{"compound": "hexagonal ZnTe", "space_group": "P63mc, hexagonal", "lab value": "volume 27.59 Å³/atom (diffraction)", "method": "Stillinger-Weber (force field)", "mean atomic volume [Å³ per atom]": 28.4}
{"compound": "monoclinic SnSi7", "space_group": "Cm, monoclinic", "system": "biaxially strained by +1.6% in the (001) plane", "method": "PBEsol", "mean atomic volume [Å³ per atom]": 22.0}